Within PET-MAD-S 1.6 (machine-learned potential), ordered Si0.5Ge0.5 [I-4m2, tetragonal] is found to have a volume per atom of 16.9 Å³ per atom.

ordered In0.25Ga0.75Te [P3m1, trigonal] was studied in PET-MAD-S 1.6+D3(BJ) (machine-learned potential), where its volume per atom equals 31.5 Å³ per atom.

PbSi3Ge4 [P3m1, trigonal] was studied in PBEsol, where its volume per atom equals 23.5 Å³ per atom.

SrNiAu2As [P4/nmm] was studied in PBE, where its volume per atom equals 21.0 Å³ per atom.

Cd2HgF6 [Immm, orthorhombic] (-1% biaxial strain in the (100) plane) was studied in LDA, where its volume per atom equals 12.7 Å³ per atom.

Within MACE-MPA-0 (machine-learned potential), Mg7V [Fm-3m] (remark: not the ground state) is found to have a volume per atom of 21.7 Å³ per atom.

InAlN2 [P3m1] was studied in LDA, where its volume per atom equals 12.5 Å³ per atom.

When GeSe (Pnma) at ambient pressure is measured, the volume is 22.91 Å³/atom (diffraction). Within MACE-MPA-0 (machine-learned potential), rock-salt germanium(II) selenide [Fm-3m, cubic] (at 2 GPa) is found to have a volume per atom of 22.0 Å³ per atom.

Within PET-MAD-S 1.6+D3(BJ) (machine-learned potential), Li2Al2Se3Te [C2, monoclinic] is found to have a volume per atom of 24.2 Å³ per atom.

Experiment gives MoN (P63mc) a volume of 10.01 Å³/atom (diffraction). Within PET-MAD-S 1.6 (machine-learned potential), δ2-molybdenum mononitride is found to have a volume per atom of 10.0 Å³ per atom.

Within revTPSS, ScAl2N3 [P3m1, trigonal] (+1% biaxial strain in the (0001) plane) is found to have a volume per atom of 12.0 Å³ per atom.

In the lab, Sb (Pm-3m) shows a volume of 31.55 Å³/atom (diffraction). Sb [Pm-3m] was studied in r²SCAN+D4, where its volume per atom equals 29.0 Å³ per atom.

Within PET-OMat-S (machine-learned potential), Sr2HfTiO6 [Pmm2, orthorhombic] (+1.5% biaxial strain in the (010) plane) is found to have a volume per atom of 13.7 Å³ per atom.

NbWSi [P-62m] was studied in PET-OMat-S (machine-learned potential), where its volume per atom equals 15.7 Å³ per atom.

When unstrained K3Mo2Cl9 (P63/m) is measured, the volume is 25.91 Å³/atom (diffraction). K3Mo2Cl9 [P63/mmc] (+3.6% biaxial strain in the (0001) plane) was studied in PBE, where its volume per atom equals 29.7 Å³ per atom.

CuAu-ordered Ga0.5In0.5Sb was studied in PBEsol, where its volume per atom equals 31.5 Å³ per atom.

Within CHGNet 0.3.0 (machine-learned potential), Mo2Co2Ni [I4/mmm] (+2.25% biaxial strain in the (110) plane) is found to have a volume per atom of 12.8 Å³ per atom.

TiNbMn4 [P-3m1, trigonal] was studied in PBE, where its volume per atom equals 12.9 Å³ per atom.

AlB4P5 [Cm, monoclinic] was studied in PBE+D3(BJ), where its volume per atom equals 13.0 Å³ per atom.

Mo4RuCo [R-3m, rhombohedral] was studied in PET-OMat-S (machine-learned potential), where its volume per atom equals 16.4 Å³ per atom.

Within MACE-MPA-0 (machine-learned potential), HfZrTaO6 [P-3m1] (P-3m1 order with 0% unlike pairs) is found to have a volume per atom of 10.9 Å³ per atom.

Within SevenNet-l3i5+D3(BJ) (machine-learned potential), ordered Mg0.25Zn0.75O [Cm, monoclinic] is found to have a volume per atom of 12.1 Å³ per atom.

tetragonal SrCuO2 was studied in PBEsol, where its volume per atom equals 13.0 Å³ per atom.

Measurements on unstrained NiGe (Pnma) find a volume of 13.40 Å³/atom (diffraction). orthorhombic nickel monogermanide (-2% biaxial strain in the (010) plane) was studied in PBE, where its volume per atom equals 13.5 Å³ per atom.

ordered Ta0.5Nb0.5C [P-6m2, hexagonal] was studied in PBE, where its volume per atom equals 13.2 Å³ per atom.

Within LDA, InScO3 [P6_3/mmc, hexagonal] is found to have a volume per atom of 12.4 Å³ per atom.

germanium carbide [P6_3/mmc, hexagonal] (at 2 GPa) was studied in r²SCAN+D3(BJ), where its volume per atom equals 15.3 Å³ per atom.

Within GFN1-xTB (tight binding), ordered Sn0.5Ge0.5 [P6_3mc, hexagonal] is found to have a volume per atom of 28.3 Å³ per atom.

When unstrained Mg2SiO4 (Pnma) is measured, the volume is 10.37 Å³/atom (diffraction). Within r2SCAN, forsterite (Mg2SiO4) [Pnma] (-0.75% uniaxial strain along [100]) is found to have a volume per atom of 10.2 Å³ per atom.

Within PET-MAD-S 1.6 (machine-learned potential), SnGeSi2O8 [C2, monoclinic] is found to have a volume per atom of 15.2 Å³ per atom.

Experiment gives BaO2 (I4/mmm) a volume of 16.52 Å³/atom (diffraction). Within MACE-MPA-0 (machine-learned potential), tetragonal BaO2 [I4/mmm] is found to have a volume per atom of 17.4 Å³ per atom.

Within PET-OMAD-S (machine-learned potential), AuSbBr4 [P2/m] (at 1 GPa) is found to have a volume per atom of 29.5 Å³ per atom.